crystal; symmetry; system; lab value; functional; remark; result
titanium nitride bromide; R3̄m; lattice parameters set to ZrNBr values; -; MACE-MPA-0+D3(BJ) (machine-learned potential); -; VRH Poisson's ratio 0.214
arsenic trisulfide; P2₁/m; -; As2S3 (amorphous): refractive index 2.521 (at 800 nm); r²SCANh; -; "reflectance R at λ = 589 nm 50.94 %; refractive index at 193 nm 1.386; imaginary part of the refractive index at 193 nm 2.060"
MgSe₄Zn₃; P4̄3m; lattice parameters set to MgZn₃Po₄ values; -; HISS; -; "theoretical Eg (direct) 1.691 eV; directionally averaged hole effective mass (harmonic mean) 0.336 m0; single-crystal elastic constant C11 32.28 GPa; single-crystal elastic constant C12 -2.62 GPa; single-crystal elastic constant C44 -36.66 GPa"
HfO2; Pca21; -; HfO2 (P21/c): volume 11.53 Å³/atom (diffraction); HSE06 hybrid DFT; -; average volume per atom 10.9 Å^3/atom
CuV3O8; C2/m; -0.5% biaxial strain in the (010) plane; -; r²SCAN+D3(BJ); doubtful: the result may have an error that comes from the set-up or the analysis; net spin moment 0.17 μB per atom
Rb2LiAsF6; Fm-3m; -; -; HSE06 hybrid DFT; -; "volumetric mass density 4.060 g/cm^3; average nearest-neighbor distance ⟨dNN⟩ 2.255 Å; cell parameter a 8.435 Å; average distance from the As site to its 6 nearest neighbors 2.061 Å"
BaCuMg; P4/nmm; -; -; r2SCAN meta-GGA; -; formation energy -0.02 eV per atom
Ba₂Ge₃H₃In₃Sr; R3; -; -; DFT (PBEsol); doubtful; electron effective mass 0.07 m0
AuGa₃O₆; P1̄; -; -; r2SCAN meta-GGA; -; directionally averaged hole effective mass (harmonic mean) 2.407 m0
CoCuIrRh; P3m1; moments at tetrahedral angles; -; DFT (PBEsol); -; "electronic density of states near the Fermi level (within about 0.4 eV) 1.442 states/eV per atom; maximum site-projected spin moment 1.450 μ_B"
Hf₃PtS₂Se₆; P2/m; -; -; MACE-MPA-0+D3(BJ) (machine-learned potential); -; formation energy -1.09 eV per atom
W3Ge; Pm-3n; -; -; SCAN; -; average volume per atom 15.0 Å^3/atom
cadmium tin arsenide; Pmm2; -; -; MS-PBEl; doubtful: it includes the strain energy of another functional's geometry; energy per atom referenced to the I4̄2d atomic arrangement 22.49 meV per atom
ZrRhGa; P63/mmc; -; -; OFR2; -; "electronic density of states near the Fermi level (within about 0.2 eV) 0.577 states/eV per atom; total energy with respect to the P6̄2m structure 68.02 meV per atom"
Co₉Fe₂Pd; P3m1; uniaxial strain ∥ [0001]: +1%; -; r2SCAN meta-GGA; -; "electronic density of states near the Fermi level (within about 0.4 eV) 0.777 states/eV per atom; spin polarization ratio near the Fermi energy -66.23 %; maximum site-projected spin moment 2.854 μ_B"
B2 ZnY; Pm-3m; -; volume 22.90 Å³/atom (diffraction); DFT (PBEsol); -; average volume per atom 21.8 Å^3/atom
Co₃GeNi₂Si₄; Amm2; -; -; DFT (PBEsol); -; electronic density of states near the Fermi level (within about 0.2 eV) 0.668 states/eV per atom
Al₂AsGaInP₂Sb; Cm; -; -; PBE0; -; theoretical Eg (direct) 1.261 eV
Bi₂LiNaTe₄; Imma; Imma ordered phase, 62% dissimilar pairs; -; SevenNet-l3i5 (machine-learned potential); -; "polycrystalline shear modulus in the Voigt-Reuss-Hill approximation 14.30 GPa; Hill-averaged Young's modulus 37.07 GPa; maximum zone-centre vibrational frequency of the computational cell 160.4 1/cm; energy per atom referenced to the P2/m atomic arrangement 49.13 meV per atom; VRH Poisson's ratio 0.296; longitudinal sound speed in the polycrystalline material 2.789 km s⁻¹"
Ag3InAl2Se6; I-4; at 2 GPa; -; DFT (PBEsol); -; electron effective mass 0.09 m0
CaCuZn2Se4; I-42m; +2.4% uniaxial strain along [110], other dimensions held; -; DFT (PBEsol); -; "energy difference ΔE with respect to the unstrained lattice 2.583 meV per atom; uniaxial normal stress (compression negative) 1.457 GPa"
IrCuAl; Imma; -; -; PET-OMAD-S (machine-learned potential); without LO-TO splitting; highest-frequency Γ mode without LO–TO splitting 542 1/cm
RuI3; P63/mcm; -; -; DFT-LDA; -; electronic density of states near the Fermi level (within about 0.2 eV) 0.962 states/eV per atom
BaNiP₂V; I4̄m2; biaxially strained by +2% in the (001) plane; -; DFT-LDA; -; net spin moment 0.16 μB per atom